Calculated properties

NiRb₂As₂ in #63 by DFT-PBE => net moment 0.00 μB/atom
AlCuTi₂ in #47 by DFT-PBEsol => density of states within about 0.2 eV of the Fermi level 0.961 states/eV per atom
LuCrAsS in P4/nmm by SCAN (remark: doubtful: it includes the strain energy of another functional's geometry) => energy of formation -1.07 eV/atom
wurtzite gallium phosphide in #186 by DFT-r2SCAN => volume 20.3 Å³/atom; vs experiment: GaP (F-43m): volume 20.24 Å³/atom (diffraction)
AgPtW₆ in #200 by LAK (remark: doubtful: it includes the strain energy of another functional's geometry) => energy of formation 0.44 eV/atom
PbLi₂PSb in #99, fixed Li₂PbPAs cell by DFT-PBE (remark: doubtful) => density of states within about 0.2 eV of the Fermi level 0.388 states/eV per atom
ScGa₃O₆ in #146 by DFT-PBE => elastic constant C13 110.6 GPa, elastic constant C33 285.2 GPa, elastic constant C44 68.89 GPa, Poisson's ratio (Hill average) 0.316, longitudinal speed of sound in a polycrystal 7.258 km/s, transverse speed of sound in a polycrystal 3.763 km/s
yttrium chloride in #176, uniaxially strained by -2.4% along [0001] by DFT (LDA) => calculated smallest direct gap 3.669 eV
MnFePd3Ni3 in P-4m2, +1% uniaxial strain along [110] by SCAN => net moment 1.31 μB/atom
SrZrO3 in Imma, -2.4% biaxial strain in the (001) plane by rigid-ion Morse (force field) => volume 13.7 Å³/atom; vs experiment: unstrained SrZrO3 (Pnma): volume 13.79 Å³/atom (diffraction)
W2Se3Te in Imm2 by PET-OMat-S+D3(BJ) (machine-learned potential) => lowest optical phonon at the zone centre (negative if imaginary) 20.18 cm⁻¹
ZnHgS₂ in #186 by WC => bulk modulus 65 GPa
Cr2AlNbSe6 in R3 by revPBE => density of states within about 0.2 eV of the Fermi level 0.284 states/eV per atom, spin polarisation near the Fermi level -76.62 %, largest spin moment on one atom 2.551 μB
Mo₄Se₇Te in #6, (001) plane strained biaxially by +1.5% by GW (G0W0@PBE) => calculated band gap 0.91 eV
GeSc₂Te₄, sheet by DFT-PBEsol => mean distance to the nearest neighbour 2.867 Å, height between the outermost atoms 10.29 Å, lattice constant a 4.109 Å, mean distance from the Sc site to its 6 nearest neighbours 2.927 Å
zinc-blende AlAs in F-43m, -1.5% biaxial strain in the (110) plane by GFN1-xTB (tight binding) => volume 21.3 Å³/atom; vs experiment: unstrained AlAs (F-43m): volume 22.67 Å³/atom (diffraction)